First-principles data

Compound	Symmetry	Case	Method	Remark	Result	experiment
rhombohedral tantalum selenide TaSe	R-3m	-	rev-vdW-DF2	-	magnetic moment per atom 0.0 Bohr magnetons per atom	-
orthorhombic rubidium tantalum nitride RbTaN2	Pna2_1	-	r2SCAN meta-GGA	-	mean atomic volume 20 Å^3/atom	-
LuOF	F-43m	(110) surface	r2SCAN meta-GGA	-	surface formation energy 1.0 J/m2	-
tetragonal magnesium tantalum niobium oxide MgTaNb2O3	P4/mmm	-	r2SCAN, intrinsic part, bands filled at 300 K	without its moments	r2SCAN SHC -190 ħ/e S/cm; σ_SH (r2SCAN, spin ∥ spin current) 103 ħ/e S/cm	-
monoclinic tin tungsten oxide SnWO4	P2_1/c	-	r2SCAN meta-GGA	-	bulk elastic modulus 241 GPa	SnWO4 (Pnna): bulk modulus 73.6 GPa (synchrotron powder XRD in a diamond-anvil cell)
cubic LiBa2Bi intermetallic	Fm-3m	-	r2SCAN+rVV10	-	magnetic moment per atom 0.0 Bohr magnetons per atom	-
MgNbRuIn	F-43m	-	r2SCAN+rVV10	-	mean atomic volume 17 Å^3/atom	-
triclinic Cu4B9Se9	P-1	-	r2SCAN meta-GGA	-	G-modulus 17 GPa; elastic modulus (E) 42 GPa	-
tetragonal copper telluride CuTe	P4/nmm	-	r2SCAN+rVV10	-	formation enthalpy -0.1 eV per atom	CuTe (Pmmn): formation enthalpy -23.5 kJ/mol (give or take 0.016, at 298 K, from the electromotive force of cells)
monoclinic Ba2LaAgHf4O12	Pm	-	r2SCAN meta-GGA	-	formation enthalpy -3.4 eV per atom	-
fluorite CeO2	-	-	r2SCAN meta-GGA	-	formation enthalpy -3.7 eV per atom	formation enthalpy -1090.3 kJ/mol (fluorite, 298.15 K)
rhombohedral KAu3SnSi2Te6	R3	-	G0W0 with spin-orbit coupling	-	calculated band gap E_g 1.7 eV	-
trigonal Al2Ti2SnSi2O13	P312	temperature: 300	r2SCAN meta-GGA	-	c-axis lattice thermal conductivity at 300 K from the Boltzmann transport equation with r2SCAN 10.84 W/(m·K)	-
orthorhombic Zr2VCo2 intermetallic	Immm	-	revTPSS	-	mean atomic volume 16 Å^3/atom	-
Sn3SbTe2	Immm	-	r2SCAN+rVV10	-	bulk elastic modulus 50 GPa	-
trigonal HgBS	P-3m1	-	r2SCAN+rVV10	-	G-modulus 27 GPa; elastic modulus (E) 69 GPa	-